{"compound": "F₆HfHg", "space_group": "Fm3̄m", "method": "DD-r2SCANH", "calculated smallest direct gap [eV]": 9.733}
{"compound": "PtS₄Se₂Sn₂", "space_group": "C2/m", "method": "HSE06+D3(BJ)", "calculated smallest direct gap [eV]": 1.671}
{"compound": "Ga₄S₂SeTe", "space_group": "R3m", "method": "vdW-DF-cx", "calculated smallest direct gap [eV]": 0.343}
{"compound": "CO (carbon monoxide)", "space_group": "Pnma", "method": "TASK", "calculated smallest direct gap [eV]": 7.245}
{"compound": "MgHfN2", "space_group": "I41/amd", "method": "r²SCAN", "calculated smallest direct gap [eV]": 0.887}
{"compound": "K₂Mg₂SnTe₄", "space_group": "C2/m", "method": "MS1", "calculated smallest direct gap [eV]": 1.405}
{"compound": "hexagonal lanthanum oxide", "space_group": "P3̄m1", "system": "+1.6% (101̄0) biaxial strain", "method": "HSE06", "calculated smallest direct gap [eV]": 5.374, "experiment": "La2O3 (C-form, Ia-3): optical gap 5.6 eV (film, onset of strong absorption, UV absorption edge)"}
{"compound": "I₂KO₆Rb", "space_group": "Pm", "method": "GGA-PBEsol", "calculated smallest direct gap [eV]": 2.176}
{"compound": "BBaO₃", "space_group": "P1", "system": "pressurized to 1.5 GPa", "method": "HSE06", "calculated smallest direct gap [eV]": 5.810}
{"compound": "B₄N₃P", "space_group": "Cm", "method": "r2SCAN-L", "calculated smallest direct gap [eV]": 1.319}
{"compound": "zincblende cadmium sulfide", "space_group": "F4̄3m", "system": "(111) in-plane biaxial strain of +3%, no out-of-plane cell relaxation", "method": "DD-PBE0", "calculated smallest direct gap [eV]": 1.838, "experiment": "unstrained CdS (sphalerite, F-43m): band gap 2.4 eV"}
{"compound": "CaGeS₄Zn", "space_group": "I4̄", "method": "HSE06", "calculated smallest direct gap [eV]": 3.105, "hole mass (harmonic mean over directions) [m_e]": 0.923}
{"compound": "KRbS₅", "space_group": "Cm", "method": "HSE06", "calculated smallest direct gap [eV]": 2.600}
{"compound": "MgO₃Zn₂", "space_group": "P3m1", "system": "+1.5% (0001) biaxial strain", "method": "CAM-B3LYP", "calculated smallest direct gap [eV]": 6.070, "experiment": "MgO3Zn2 (alloy, P63mc): band gap 3.99 eV (film, optical transmission)"}
{"compound": "N₅Nb₂Ta", "space_group": "Cmc2₁", "method": "HSE06", "calculated smallest direct gap [eV]": 2.009}
{"compound": "SrO", "space_group": "P63/mmc", "method": "vdW-DF-cx", "calculated smallest direct gap [eV]": 2.695, "experiment": "SrO (phase not stated): smallest direct gap 5.79 eV (2 K, at X)"}